Computed values

VCsO3 in Pbcm, #57
functional: BEEF-vdW
volume per atom: 22 Å³/atom
measured: volume 19.11 Å³/atom (diffraction)

CdCl2-type NiI2 in R-3m, #166
functional: r²SCAN
volume per atom: 31 Å³/atom

RbScSe2O6 in P63mc, #186
functional: PBE+D3
volume per atom: 17 Å³/atom
measured: volume 16.57 Å³/atom (298 K, diffraction)

double perovskite AgTlCs2Br6
functional: B3LYP
volume per atom: 38 Å³/atom

VAgRb2S4 in Fddd, #70
functional: GGA-PBE
volume per atom: 30 Å³/atom
measured: volume 28.16 Å³/atom (diffraction)

LaNi in Cmcm
functional: rev-vdW-DF2
volume per atom: 22 Å³/atom

MoZnO4 in P-1, #2
functional: B3LYP
volume per atom: 15 Å³/atom
measured: volume 14.27 Å³/atom (diffraction)

CsSbS2 in P21/c, #14
functional: r²SCAN+D3
volume per atom: 32 Å³/atom
measured: volume 32.64 Å³/atom (diffraction)

hexagonal AlYO3 in P63/mmc, #194
functional: vdW-DF3-opt2
volume per atom: 12 Å³/atom
measured: volume 12.34 Å³/atom (diffraction)

Tm2S3 in Ia-3, #206
functional: MS2
volume per atom: 24 Å³/atom
measured: volume 24.35 Å³/atom (diffraction)

rock-salt YbSe in Fm-3m, #225
functional: LAK
volume per atom: 26 Å³/atom
measured: volume 26.09 Å³/atom (diffraction)

monoclinic GaTlSe2 in C2/c, #15
functional: optB88-vdW
volume per atom: 29 Å³/atom
measured: volume 28.00 Å³/atom (diffraction)

HgTlCl3 in Pnma, #62
functional: r²SCANh
volume per atom: 29 Å³/atom

MoNa2O4 in Fd-3m, #227
functional: PBE+D3
volume per atom: 13 Å³/atom
measured: volume 13.50 Å³/atom (298 K, diffraction)

rutile CrO2 in P42/mnm, #136
functional: PBE+U
volume per atom: 10 Å³/atom
measured: volume 9.50 Å³/atom (diffraction)

InP
functional: r²SCANh
volume per atom: 26 Å³/atom
measured: volume 25.41 Å³/atom (diffraction)